Relaxed structures from a DFT study of W on Al's site in Al2O3 (R-3c)

They can include metastable forms and reference structures, such as a clean host or a free molecule. Learned potentials proposed many of the starting structures, and made any amorphous part.

A periodic cell (Al75O114W, charge -2, atomic moments summing to 0.9 μB), relaxed in r2SCAN with forces of up to 0.23 eV/Å left:
190
Lattice="7.1392 9.6176 4.3319 11.8987 -1.3739 -4.3319 -4.7595 10.9915 -4.3319" pbc="T T T"
O 8.012 7.838 -7.596
O 5.164 9.749 -7.603
O 8.254 11.282 -7.59
W 7.163 9.62 -6.849
Al 4.74 11.006 -6.256
Al 7.144 6.848 -6.238
Al 9.532 11.004 -6.238
O 8.796 4.216 -5.404
O 6.211 5.476 -5.407
O 10.982 5.493 -5.414
O 4.013 6.748 -5.408
O 8.8 6.733 -5.394
O 11.186 8.346 -5.407
O 1.646 8.35 -5.414
O 3.81 9.624 -5.4
O 1.63 10.881 -5.404
O 11.192 10.887 -5.408
O 6.346 10.952 -5.353
O 4.012 12.493 -5.409
O 8.805 12.5 -5.393
O 6.214 13.756 -5.408
O 10.986 13.755 -5.404
O 8.787 15.008 -5.414
O 6.37 8.265 -5.347
O 8.708 9.638 -5.325
Al 7.14 4.123 -4.57
Al 11.905 4.134 -4.574
Al 0.012 8.227 -4.574
Al 4.734 8.235 -4.554
Al 2.378 12.361 -4.571
Al 7.138 12.387 -4.551
Al 11.896 12.369 -4.571
Al 9.499 16.485 -4.575
Al 9.541 8.228 -4.547
Al 11.864 1.423 -4.07
Al 4.757 5.494 -4.086
Al 9.515 5.493 -4.086
Al -2.311 9.601 -4.087
Al 2.379 9.622 -4.087
Al 7.142 9.613 -4.111
Al 11.901 9.619 -4.086
Al 4.756 13.74 -4.087
Al 9.52 13.737 -4.087
Al 11.855 17.809 -4.075
O 3.107 5.389 -3.25
O 7.858 5.387 -3.252
O 0.744 6.972 -3.25
O 3.294 8.241 -3.251
O 5.485 9.501 -3.253
O 3.114 11.109 -3.253
O 7.862 11.108 -3.251
O 10.442 12.356 -3.252
O 5.49 15.222 -3.25
O 7.956 0.062 -3.236
O 10.199 1.295 -3.237
O 7.851 2.875 -3.247
O 12.627 2.905 -3.245
O 5.676 4.122 -3.247
O 10.434 4.134 -3.239
O 12.626 5.402 -3.25
O 5.47 6.965 -3.228
O 10.253 6.976 -3.248
O -1.419 8.215 -3.246
O 8.067 8.242 -3.248
O 12.816 8.241 -3.25
O 0.739 9.504 -3.24
O 10.273 9.498 -3.222
O -1.62 11.117 -3.232
O 12.629 11.102 -3.248
O 0.94 12.368 -3.247
O 5.674 12.386 -3.23
O 3.108 13.631 -3.248
O 7.866 13.634 -3.249
O 12.62 13.611 -3.247
O -1.539 13.687 -3.234
O 15.002 15.108 -3.233
O 10.239 15.215 -3.24
O 12.816 16.447 -3.232
O 8.043 16.477 -3.25
O 10.2 17.728 -3.246
Al 14.288 2.75 -2.407
Al 4.749 2.757 -2.407
Al 9.502 2.765 -2.396
Al -2.384 6.857 -2.404
Al 2.389 6.872 -2.401
Al 7.133 6.885 -2.4
Al 11.891 6.876 -2.4
Al 0.014 10.995 -2.396
Al 4.774 10.987 -2.402
Al 9.506 10.979 -2.401
Al 14.273 10.981 -2.407
Al 2.391 15.116 -2.406
Al 7.135 15.103 -2.401
Al 11.892 15.098 -2.396
Al 9.509 19.244 -2.405
Al 4.739 -0.009 -1.926
Al 2.373 4.128 -1.942
Al 7.134 4.135 -1.927
Al 11.898 4.129 -1.927
Al 0.006 8.238 -1.926
Al 14.273 8.236 -1.943
Al 4.778 8.255 -1.908
Al 9.498 8.254 -1.904
Al 7.138 12.342 -1.907
Al 2.389 12.361 -1.928
Al 11.887 12.358 -1.928
Al 16.675 12.353 -1.925
Al 0 16.509 -1.925
Al 4.767 16.488 -1.943
Al 9.509 16.483 -1.928
O 4.056 1.503 -1.083
O 1.471 2.765 -1.12
O 6.226 2.755 -1.082
O -0.727 4.03 -1.069
O 4.038 4.027 -1.093
O 8.785 4.014 -1.084
O 1.657 5.615 -1.082
O 6.406 5.603 -1.08
O 11.169 5.606 -1.083
O 15.907 5.6 -1.069
O 8.606 6.837 -1.122
O 3.836 6.877 -1.079
O 13.343 6.872 -1.083
O 1.649 8.131 -1.084
O 6.414 8.125 -1.086
O 11.162 8.127 -1.077
O 15.903 8.135 -1.118
O 3.996 9.736 -1.124
O 8.792 9.738 -1.086
O 13.529 9.728 -1.093
O 1.46 10.991 -1.085
O 6.206 10.99 -1.087
O 10.98 10.993 -1.08
O 15.704 11.005 -1.084
O 4.026 12.258 -1.082
O 8.812 12.28 -1.124
O 13.536 12.26 -1.082
O 1.651 13.839 -1.082
O 6.415 13.847 -1.079
O 11.167 13.848 -1.085
O 3.846 15.099 -1.092
O 8.595 15.114 -1.084
O 1.652 16.346 -1.082
O 6.413 16.364 -1.083
O 4.04 17.952 -1.117
O 6.234 19.219 -1.071
Al 2.446 1.459 -0.217
Al 4.76 5.51 -0.236
Al 9.517 5.502 -0.244
Al 2.384 9.615 -0.244
Al 11.884 9.613 -0.237
Al 16.553 9.634 -0.221
Al 4.768 13.73 -0.236
Al 9.513 13.736 -0.244
Al 2.415 17.767 -0.22
Al 7.137 9.618 -0.044
Al 4.81 2.775 0.24
Al 2.384 6.877 0.247
Al 7.143 6.875 0.23
Al 11.887 6.871 0.248
Al 4.759 10.985 0.229
Al 9.509 10.995 0.23
Al 14.23 11.021 0.24
Al 2.376 15.06 0.241
Al 7.141 15.103 0.247
O 7.908 8.285 0.994
O 5.597 9.616 0.994
O 7.905 10.952 0.994
O 5.511 4.251 1.082
O 3.303 5.503 1.086
O 8.065 5.479 1.068
O 5.486 6.758 1.091
O 10.249 6.756 1.08
O 3.103 8.353 1.079
O 12.618 8.354 1.086
O 10.439 9.618 1.09
O 3.089 10.885 1.066
O 12.601 10.891 1.082
O 5.486 12.479 1.088
O 10.26 12.49 1.066
O 3.303 13.713 1.082
O 8.06 13.744 1.079
O 5.492 14.996 1.086
Al 4.817 8.307 1.901
Al 9.432 8.265 1.898
Al 7.162 12.284 1.902
O 6.185 8.16 3.286
O 8.877 9.523 3.286
O 6.344 11.176 3.277
Al 7.132 9.625 3.669

A periodic cell (Al75O114W, atomic moments summing to 2.8 μB), relaxed in r2SCAN with forces of up to 0.21 eV/Å left:
190
Lattice="7.1392 9.6176 4.3319 11.8987 -1.3739 -4.3319 -4.7595 10.9915 -4.3319" pbc="T T T"
O 7.951 7.968 -7.631
O 5.304 9.739 -7.631
O 8.162 11.145 -7.631
W 7.14 9.617 -6.731
Al 7.145 6.814 -6.259
Al 4.708 11.014 -6.259
Al 9.564 11.024 -6.259
O 8.791 4.23 -5.413
O 6.211 5.473 -5.413
O 10.979 5.498 -5.418
O 4.023 6.752 -5.412
O 8.796 6.756 -5.411
O 1.652 8.352 -5.418
O 11.179 8.351 -5.412
O 3.832 9.613 -5.412
O 1.647 10.881 -5.413
O 11.192 10.886 -5.413
O 4.014 12.494 -5.413
O 8.789 12.484 -5.411
O 6.216 13.749 -5.412
O 10.979 13.742 -5.413
O 8.787 15.002 -5.418
O 6.396 8.259 -5.331
O 8.687 9.653 -5.331
O 6.334 10.94 -5.33
Al 7.14 4.116 -4.569
Al 11.901 4.135 -4.576
Al 0.01 8.235 -4.576
Al 2.374 12.367 -4.569
Al 11.903 12.369 -4.569
Al 9.507 16.483 -4.576
Al 4.735 8.229 -4.548
Al 9.544 8.23 -4.548
Al 7.139 12.394 -4.548
Al 11.89 1.413 -4.114
Al 4.758 5.49 -4.089
Al 9.516 5.492 -4.093
Al -2.342 9.605 -4.114
Al 2.378 9.622 -4.093
Al 11.904 9.619 -4.089
Al 4.755 13.743 -4.088
Al 9.524 13.739 -4.093
Al 11.868 17.834 -4.114
Al 7.139 9.618 -4.028
O 7.866 2.864 -3.25
O 12.629 2.884 -3.258
O 10.439 4.125 -3.252
O 3.108 5.386 -3.25
O 12.627 5.393 -3.253
O 0.737 6.977 -3.253
O -1.437 8.23 -3.258
O 12.819 8.242 -3.25
O 0.733 9.507 -3.252
O 0.928 12.365 -3.25
O 12.624 13.623 -3.25
O 5.491 15.224 -3.25
O 10.247 15.221 -3.252
O 8.054 16.482 -3.253
O 10.226 17.739 -3.258
O 8.012 0.031 -3.24
O 10.244 1.264 -3.245
O 5.682 4.12 -3.248
O 7.866 5.387 -3.249
O 5.474 6.968 -3.224
O 10.248 6.975 -3.245
O 3.297 8.247 -3.244
O 8.068 8.241 -3.228
O 5.483 9.502 -3.228
O 10.266 9.499 -3.224
O -1.647 11.106 -3.245
O 3.113 11.104 -3.249
O 7.867 11.11 -3.228
O 12.629 11.104 -3.248
O 5.678 12.385 -3.224
O 10.44 12.362 -3.249
O 3.107 13.628 -3.248
O 7.874 13.631 -3.244
O -1.6 13.655 -3.24
O 15.005 15.167 -3.24
O 12.821 16.483 -3.245
Al 4.758 2.752 -2.407
Al 9.517 2.754 -2.407
Al 14.28 2.757 -2.413
Al -2.372 6.864 -2.413
Al 2.381 6.87 -2.406
Al 7.134 6.866 -2.399
Al 11.898 6.87 -2.406
Al 0.007 10.989 -2.407
Al 4.759 10.998 -2.398
Al 9.525 10.989 -2.398
Al 14.276 10.988 -2.408
Al 2.384 15.113 -2.408
Al 7.139 15.112 -2.406
Al 11.894 15.108 -2.407
Al 9.51 19.232 -2.413
Al 4.76 0.002 -1.928
Al 2.384 4.132 -1.936
Al 7.139 4.124 -1.925
Al 11.897 4.126 -1.931
Al 0.004 8.242 -1.931
Al 4.757 8.243 -1.91
Al 9.521 8.242 -1.911
Al 14.267 8.242 -1.936
Al 2.382 12.364 -1.924
Al 7.14 12.368 -1.91
Al 11.897 12.364 -1.924
Al 16.656 12.365 -1.928
Al 0.002 16.486 -1.928
Al 4.766 16.478 -1.936
Al 9.516 16.484 -1.931
O 4.04 1.491 -1.085
O 1.466 2.769 -1.114
O 6.218 2.752 -1.082
O -0.729 4.02 -1.087
O 4.035 4.017 -1.088
O 8.789 4.015 -1.084
O 1.652 5.613 -1.087
O 6.411 5.607 -1.079
O 11.168 5.607 -1.088
O 15.921 5.602 -1.088
O 3.835 6.871 -1.08
O 8.596 6.868 -1.078
O 13.351 6.867 -1.088
O 1.651 8.133 -1.088
O 6.41 8.133 -1.075
O 11.17 8.13 -1.079
O 15.907 8.128 -1.114
O 4.03 9.73 -1.078
O 8.79 9.728 -1.075
O 13.541 9.73 -1.088
O 1.462 10.99 -1.084
O 6.218 10.991 -1.075
O 10.977 10.992 -1.079
O 15.726 10.997 -1.086
O 4.03 12.253 -1.079
O 8.792 12.254 -1.078
O 13.546 12.253 -1.082
O 1.654 13.848 -1.082
O 11.167 13.847 -1.084
O 6.413 13.852 -1.079
O 3.841 15.106 -1.088
O 8.598 15.112 -1.088
O 1.651 16.365 -1.085
O 6.415 16.372 -1.087
O 4.045 17.955 -1.114
O 6.226 19.231 -1.088
Al 2.397 1.403 -0.256
Al 16.624 9.618 -0.256
Al 2.397 17.832 -0.256
Al 4.76 5.499 -0.241
Al 9.521 5.495 -0.243
Al 2.379 9.616 -0.243
Al 7.139 9.617 -0.229
Al 11.895 9.616 -0.241
Al 4.762 13.737 -0.241
Al 9.518 13.741 -0.243
Al 4.778 2.758 0.24
Al 2.378 6.872 0.238
Al 7.141 6.868 0.245
Al 11.898 6.868 0.238
Al 4.757 10.991 0.246
Al 9.52 10.993 0.245
Al 14.26 11.003 0.24
Al 2.379 15.092 0.239
Al 7.142 15.113 0.238
O 5.498 4.242 1.081
O 3.304 5.502 1.082
O 8.063 5.491 1.078
O 5.489 6.763 1.085
O 10.252 6.755 1.073
O 3.104 8.353 1.073
O 7.867 8.354 1.087
O 12.621 8.354 1.081
O 5.681 9.619 1.087
O 10.437 9.616 1.086
O 3.104 10.881 1.078
O 7.87 10.879 1.087
O 12.615 10.884 1.081
O 5.492 12.474 1.086
O 10.251 12.481 1.078
O 3.305 13.727 1.081
O 8.062 13.745 1.073
O 5.493 14.997 1.081
Al 4.752 8.248 1.918
Al 9.519 8.235 1.918
Al 7.146 12.37 1.918
Al 7.139 9.617 2.419
O 6.215 8.239 3.259
O 8.795 9.507 3.259
O 6.407 11.107 3.259

A periodic cell (Al75O114W, charge +2, atomic moments summing to 1 μB), relaxed in r2SCAN:
190
Lattice="7.1392 9.6176 4.3319 11.8987 -1.3739 -4.3319 -4.7595 10.9915 -4.3319" pbc="T T T"
O 7.939 8.086 -7.595
O 5.493 9.677 -7.618
O 8.073 11.047 -7.618
W 7.112 9.602 -6.73
Al 7.147 6.75 -6.252
Al 9.613 11.049 -6.26
Al 4.66 11.075 -6.217
O 8.787 4.241 -5.421
O 6.209 5.463 -5.409
O 10.974 5.504 -5.422
O 4.04 6.756 -5.422
O 8.788 6.769 -5.425
O 6.429 8.286 -5.383
O 1.671 8.356 -5.422
O 11.164 8.359 -5.422
O 3.871 9.617 -5.433
O 8.604 9.645 -5.408
O 1.67 10.88 -5.422
O 6.363 10.908 -5.37
O 11.192 10.883 -5.407
O 4.006 12.514 -5.398
O 8.782 12.462 -5.426
O 6.212 13.741 -5.421
O 10.972 13.729 -5.421
O 8.784 14.99 -5.421
Al 7.142 4.103 -4.562
Al 11.902 4.141 -4.582
Al 0.021 8.231 -4.582
Al 2.36 12.377 -4.555
Al 11.91 12.372 -4.562
Al 9.497 16.474 -4.583
Al 4.72 8.223 -4.537
Al 9.551 8.211 -4.54
Al 7.148 12.416 -4.544
Al 11.859 17.771 -4.164
Al 11.873 1.435 -4.134
Al 4.758 5.482 -4.085
Al 9.516 5.485 -4.094
Al -2.307 9.615 -4.143
Al 2.374 9.627 -4.091
Al 11.908 9.618 -4.086
Al 9.532 13.739 -4.093
Al 4.752 13.754 -4.079
Al 7.128 9.626 -3.932
O 8.081 -0.01 -3.254
O 12.622 2.866 -3.257
O 10.442 4.12 -3.258
O 3.11 5.386 -3.252
O 7.867 5.382 -3.254
O 12.626 5.385 -3.255
O 0.734 6.983 -3.257
O 5.486 6.982 -3.251
O -1.447 8.245 -3.259
O 3.298 8.25 -3.252
O 12.82 8.243 -3.251
O 0.729 9.509 -3.257
O 10.242 9.503 -3.258
O 3.11 11.105 -3.254
O 10.444 12.364 -3.252
O -1.65 13.635 -3.256
O 7.877 13.63 -3.251
O 12.632 13.628 -3.25
O 5.494 15.227 -3.251
O 10.254 15.226 -3.258
O 15.015 15.212 -3.258
O 8.068 16.487 -3.255
O 10.261 17.743 -3.26
O 10.242 1.232 -3.234
O 7.873 2.852 -3.249
O 5.685 4.117 -3.246
O 10.244 6.975 -3.25
O 8.062 8.239 -3.249
O 5.474 9.506 -3.238
O -1.662 11.117 -3.241
O 7.876 11.112 -3.244
O 12.629 11.102 -3.246
O 0.917 12.366 -3.249
O 5.684 12.37 -3.249
O 3.105 13.629 -3.242
O 12.845 16.486 -3.246
Al 4.76 2.749 -2.41
Al 9.518 2.773 -2.405
Al 14.271 2.766 -2.417
Al -2.355 6.866 -2.418
Al 2.378 6.868 -2.409
Al 7.135 6.854 -2.398
Al 11.902 6.868 -2.409
Al 0.015 10.985 -2.407
Al 4.747 11.006 -2.392
Al 9.536 10.996 -2.395
Al 14.275 10.991 -2.412
Al 2.382 15.112 -2.411
Al 7.144 15.118 -2.408
Al 11.889 15.098 -2.405
Al 9.515 19.217 -2.417
Al 4.776 0 -1.939
Al 2.381 4.129 -1.934
Al 7.137 4.121 -1.92
Al 11.894 4.128 -1.932
Al 0.007 8.246 -1.933
Al 4.753 8.24 -1.903
Al 9.527 8.241 -1.906
Al 14.275 8.239 -1.932
Al 2.379 12.368 -1.918
Al 7.14 12.374 -1.905
Al 11.902 12.363 -1.92
Al 16.653 12.379 -1.942
Al -0.004 16.469 -1.945
Al 4.769 16.481 -1.934
Al 9.523 16.478 -1.931
O 4.044 1.482 -1.09
O 1.45 2.751 -1.092
O 6.215 2.751 -1.081
O -0.738 4.017 -1.087
O 4.027 4.007 -1.085
O 8.791 4.019 -1.085
O 1.648 5.61 -1.09
O 6.409 5.608 -1.086
O 11.171 5.609 -1.089
O 15.92 5.588 -1.1
O 3.835 6.868 -1.085
O 8.596 6.871 -1.085
O 13.359 6.865 -1.088
O 1.651 8.134 -1.089
O 6.412 8.135 -1.087
O 11.175 8.132 -1.086
O 15.94 8.121 -1.083
O 4.031 9.731 -1.08
O 8.789 9.728 -1.087
O 13.56 9.725 -1.079
O 1.459 10.989 -1.085
O 6.22 10.989 -1.087
O 10.98 10.988 -1.085
O 15.729 11.01 -1.092
O 13.549 12.249 -1.081
O 4.031 12.255 -1.082
O 8.792 12.252 -1.082
O 1.653 13.849 -1.08
O 11.167 13.848 -1.085
O 6.413 13.854 -1.085
O 3.839 15.116 -1.085
O 8.601 15.112 -1.089
O 1.643 16.36 -1.092
O 6.419 16.377 -1.09
O 4.041 17.973 -1.092
O 6.235 19.235 -1.092
Al 2.408 1.39 -0.286
Al 4.757 5.494 -0.25
Al 16.619 9.651 -0.301
Al 2.389 17.81 -0.288
Al 9.522 5.5 -0.245
Al 2.379 9.616 -0.243
Al 7.141 9.617 -0.241
Al 11.903 9.615 -0.246
Al 4.763 13.742 -0.248
Al 9.519 13.738 -0.244
Al 4.768 2.758 0.234
Al 2.378 6.871 0.234
Al 7.142 6.865 0.24
Al 11.901 6.868 0.235
Al 4.757 10.992 0.243
Al 9.523 10.993 0.243
Al 14.266 10.996 0.237
Al 2.383 15.091 0.234
Al 7.145 15.114 0.234
O 5.489 4.233 1.079
O 3.3 5.496 1.075
O 8.064 5.496 1.083
O 5.491 6.756 1.078
O 10.253 6.758 1.075
O 3.108 8.354 1.078
O 7.867 8.355 1.083
O 12.634 8.352 1.077
O 5.685 9.618 1.086
O 10.444 9.617 1.081
O 3.111 10.877 1.088
O 7.869 10.876 1.086
O 12.632 10.877 1.083
O 5.49 12.474 1.083
O 10.248 12.476 1.083
O 3.305 13.736 1.08
O 8.062 13.741 1.077
O 5.494 15.001 1.077
Al 4.758 8.24 1.89
Al 9.524 8.24 1.899
Al 7.143 12.369 1.902
Al 7.142 9.614 2.395
O 6.227 8.229 3.262
O 8.792 9.508 3.259
O 6.401 11.096 3.265

A periodic cell (Al75O114W, charge -5), relaxed in r2SCAN:
190
Lattice="7.1392 9.6176 4.3319 11.8987 -1.3739 -4.3319 -4.7595 10.9915 -4.3319" pbc="T T T"
O 8.069 7.973 -7.796
O 5.07 9.995 -7.592
O 8.166 11.094 -7.601
W 6.909 9.41 -6.683
Al 9.493 10.944 -6.247
Al 4.721 11.099 -6.232
Al 7.103 7.019 -5.981
O 8.799 4.216 -5.4
O 6.207 5.423 -5.43
O 10.993 5.467 -5.41
O 8.862 6.741 -5.393
O 4.067 6.759 -5.392
O 1.661 8.334 -5.408
O 11.197 8.34 -5.404
O 3.746 9.706 -5.394
O 1.596 10.885 -5.39
O 11.182 10.87 -5.417
O 6.336 11.057 -5.389
O 3.993 12.532 -5.388
O 8.811 12.471 -5.399
O 10.996 13.727 -5.396
O 6.224 13.776 -5.38
O 8.809 14.995 -5.386
O 8.673 9.583 -5.337
Al 5.062 8.409 -5.068
Al 7.133 4.132 -4.564
Al 11.899 4.111 -4.557
Al 0.044 8.202 -4.563
Al 2.356 12.347 -4.563
Al 11.905 12.342 -4.571
Al 9.62 16.509 -4.569
Al 9.585 8.244 -4.492
Al 7.148 12.38 -4.543
O 6.574 7.651 -4.354
Al 9.53 5.503 -4.084
Al -2.242 9.582 -4.13
Al 2.423 9.564 -4.055
Al 11.934 9.605 -4.086
Al 4.763 13.737 -4.077
Al 9.536 13.734 -4.08
Al 11.856 1.397 -4.039
Al 4.72 5.515 -4.042
Al 7.16 9.522 -4.049
Al 12.193 17.827 -3.538
O 12.787 16.152 -3.428
O 5.67 4.08 -3.255
O 7.856 5.404 -3.258
O 5.462 9.514 -3.266
O 15.067 15.104 -3.289
O 7.879 0.133 -3.232
O 10.198 1.382 -3.234
O 7.85 2.899 -3.243
O 12.63 2.866 -3.218
O 10.449 4.149 -3.229
O 3.038 5.341 -3.249
O 12.644 5.369 -3.215
O 0.737 6.943 -3.238
O 10.313 6.954 -3.24
O -1.398 8.196 -3.249
O 3.22 8.225 -3.16
O 12.823 8.231 -3.233
O 0.741 9.488 -3.235
O 10.349 9.523 -3.217
O -1.606 11.092 -3.236
O 3.105 11.109 -3.242
O 7.867 11.087 -3.243
O 12.64 11.079 -3.249
O 10.442 12.338 -3.246
O 0.928 12.36 -3.24
O 5.677 12.387 -3.209
O 12.635 13.534 -3.245
O -1.597 13.64 -3.237
O 3.108 13.62 -3.245
O 7.883 13.618 -3.24
O 5.527 15.206 -3.241
O 10.253 15.194 -3.216
O 8.096 16.479 -3.228
O 10.306 17.735 -3.2
O 8.273 8.336 -3.106
O 5.261 6.649 -2.826
Al 7.036 6.992 -2.658
Al 14.301 2.729 -2.385
Al 4.742 2.754 -2.396
Al 9.5 2.809 -2.389
Al 2.376 6.849 -2.364
Al -2.4 6.865 -2.407
Al 11.922 6.86 -2.382
Al 0.018 10.979 -2.393
Al 4.776 10.957 -2.399
Al 9.517 10.95 -2.395
Al 14.28 10.976 -2.413
Al 11.93 15.024 -2.389
Al 2.395 15.106 -2.421
Al 7.173 15.098 -2.39
Al 9.527 19.275 -2.401
Al 4.713 8.191 -1.99
Al 4.736 -0.018 -1.92
Al 2.347 4.108 -1.931
Al 11.927 4.12 -1.898
Al 7.122 4.16 -1.913
Al 0.002 8.221 -1.917
Al 14.292 8.235 -1.943
Al 2.4 12.344 -1.924
Al 7.14 12.319 -1.901
Al 11.889 12.334 -1.926
Al 16.68 12.361 -1.925
Al 0.023 16.502 -1.933
Al 4.784 16.455 -1.948
Al 9.56 16.478 -1.906
Al 9.526 8.222 -1.82
O 15.891 5.567 -1.175
O 6.419 8.118 -1.153
O 15.897 8.212 -1.175
O 4.079 17.916 -1.154
O 4.036 1.486 -1.075
O 1.46 2.742 -1.086
O 6.212 2.736 -1.078
O -0.73 4 -1.058
O 4.02 4.008 -1.089
O 8.801 4.017 -1.083
O 1.624 5.578 -1.069
O 11.202 5.596 -1.061
O 8.649 6.808 -1.094
O 13.372 6.868 -1.055
O 11.193 8.116 -1.054
O 3.996 9.722 -1.122
O 13.522 9.736 -1.103
O 1.465 10.973 -1.085
O 6.211 10.974 -1.077
O 10.99 10.984 -1.065
O 15.696 11.034 -1.098
O 4.036 12.24 -1.079
O 8.811 12.262 -1.117
O 13.534 12.253 -1.079
O 1.664 13.8 -1.073
O 6.431 13.825 -1.065
O 11.157 13.823 -1.076
O 3.879 15.053 -1.106
O 8.609 15.096 -1.074
O 1.701 16.289 -1.129
O 6.434 16.341 -1.075
O 6.261 19.201 -1.07
O 6.437 5.503 -0.958
O 3.747 6.875 -0.983
O 1.599 8.112 -1.039
O 8.831 9.741 -1.047
Al 16.507 9.651 -0.272
Al 2.421 1.421 -0.214
Al 4.761 5.517 -0.244
Al 9.533 5.497 -0.235
Al 2.395 9.58 -0.24
Al 11.897 9.606 -0.226
Al 4.777 13.701 -0.23
Al 9.509 13.709 -0.229
Al 2.434 17.724 -0.195
Al 7.114 9.574 -0.039
Al 7.147 6.832 0.145
Al 4.783 2.76 0.247
Al 4.756 10.938 0.235
Al 9.5 10.968 0.245
Al 14.2 11.058 0.241
Al 2.392 15.059 0.231
Al 11.929 6.848 0.263
Al 2.393 6.864 0.291
Al 7.147 15.075 0.264
O 7.91 8.243 0.954
O 5.587 9.571 0.997
O 3.078 10.896 1.042
O 7.895 10.921 1.002
O 5.486 4.199 1.111
O 3.292 5.447 1.08
O 8.106 5.449 1.075
O 5.497 6.735 1.078
O 10.291 6.738 1.086
O 12.635 8.346 1.092
O 3.085 8.36 1.094
O 10.436 9.59 1.108
O 12.571 10.889 1.081
O 5.484 12.439 1.112
O 10.242 12.458 1.084
O 3.314 13.708 1.079
O 8.035 13.694 1.093
O 5.501 14.974 1.096
Al 9.404 8.227 1.887
Al 7.151 12.222 1.94
Al 4.82 8.28 2.021
O 6.227 8.111 3.266
O 8.852 9.518 3.293
O 6.385 11.104 3.364
Al 7.133 9.503 3.843
